DFT results

| Compound | Space group | System | experiment | Theory | Result |
|---|---|---|---|---|---|
| triclinic CoGe2Ir2PdSi2 | P1, no. 1 | superlattice period 2 + 2 | - | DFT (r2SCAN) | computed energy gap 0.00 eV |
| L10 NiFe | P4/mmm | - | Fe0.5Ni0.5 (alloy, Fm-3m): saturation moment per atom = 1.69 μB (experimental value quoted from Swartzendruber et al.) | DFT (LDA) | net spin moment 1.44 μB/atom |
| Mg2Cd2CoCu3 | P4mm | 1 + 1 superlattice | - | PET-OMat-S (machine-learned potential) | formation enthalpy 0.05 eV per atom |
| tetragonal ErPS4 | I4_1/amd, no. 141 | - | - | DFT (r2SCAN) | formation enthalpy -1.04 eV per atom |
| Pt4CuAl3 | Pmmm | - | - | DFT (r2SCAN) | formation enthalpy -0.90 eV per atom |
| tetragonal Pt2Sb2Sr | P4/nmm, no. 129 | - | - | DFT (LDA) | DOS near EF (about ±0.4 eV) 0.482 states/eV per atom |
| orthorhombic CuLaSSrTe2 | Cmcm, no. 63 | - | - | DFT (r2SCAN) | mh* (harmonic average over directions) 0.647 m_0 |
| orthorhombic Ir2Sb2TaY | Pmn2_1, no. 31 | - | - | DFT (r2SCAN) | formation enthalpy -0.89 eV per atom |
| AlGaSSe | - | free-standing 2D crystal, bilayer, 180° twist, Se on top of S | - | r2SCAN-L | computed Eg (direct) 2.333 eV |
| monoclinic ordered Si0.5Ge0.5 | P2_1, no. 4 | superlattice period 4 + 4 | - | hybrid DFT (HSE06) | crystal density 4.330 g cm⁻³; mean NN distance 2.407 Å; lattice parameter a 5.782 Å; length of lattice vector b 5.781 Å; lattice constant c 13.86 Å; cell angle beta (conventional cell) 90.01 degrees |
| hexagonal CrMoP2 | P-6m2, no. 187 | superlattice period 4 + 4 | - | HSEsol | computed energy gap 0.00 eV |
| tetragonal Ta2V | P4/mmm, no. 123 | - | - | DFT (PBEsol) | cell volume per atom 16.1 Å3/atom |